DFT results

Experimentally, Zn0.75Mg0.25S (alloy, P63mc) has a band gap of 3.95 eV (film, 300 K, optical transmission). When Zn3MgS4 (space group P3m1) is calculated with r²SCAN+D4, the calculated smallest direct gap is 2.922 eV. We ran LDA on Mo4Te7Se (space group Cm) (-1.2% biaxial strain parallel to (100)) and found that its calculated smallest direct gap is 0.891 eV.